Computed values

| formula | symmetry | case | method | remark | ω_max(Γ) [cm-1] | expt. |
|---|---|---|---|---|---|---|
| 1T-chromium ditelluride | - | - | rVV10 | without LO-TO splitting | 217 | - |
| ordered In0.5Ga0.5P0.5Sb0.5 | P3m1 | at a pressure of 6 GPa | DFT (PBEsol) | without LO-TO splitting | 366 | - |
| CrNiTe2 | P-3m1 | - | SevenNet-l3i5 (machine-learned potential) | without LO-TO splitting | 177 | - |
| rock salt strontium monosulfide | - | +3% [001] uniaxial strain | r2SCAN meta-GGA | without LO-TO splitting | 192 | unstrained SrS (Fm-3m): zone-centre TO phonon 185 cm⁻¹ |
| Ru-Al compound RuAl2 | I4/mmm | +2% [100] uniaxial strain | DFT (PBE) | without LO-TO splitting | 438 | - |
| bismuth gallium nitride BiGaN2 | P3m1 | - | SevenNet-0 (machine-learned potential) | without LO-TO splitting | 551 | - |
| ordered In0.5Ga0.5As0.5Sb0.5 | Pmm2 | biaxially strained by +3% in the (001) plane | PBEsol+D3(BJ) | without LO-TO splitting | 223 | - |
| calcium magnesium iron hydride CaMgFeH6 | F-43m | biaxially strained by +1.5% in the (110) plane | r2SCAN meta-GGA | without LO-TO splitting | 1827 | - |
| scandium sesquioxide | R-3c | -2% [0001] uniaxial strain | DFT (PBEsol) | without LO-TO splitting | 642 | unstrained Sc2O3 (Ia-3): highest zone-centre phonon 669 cm⁻¹ (powder, Raman) |
| Mn-Fe-Ni compound MnFe2Ni3 | P2/m | - | MEAM (force field) | without LO-TO splitting | 274 | - |
| hafnium(III) nitride | P6_3/mmc | +1.2% [0001] uniaxial strain | r2SCAN meta-GGA | without LO-TO splitting | 630 | - |
| ordered Ta0.5Nb0.5C | P-6m2 | at a pressure of 20 GPa | DFT (PBE) | without LO-TO splitting | 738 | - |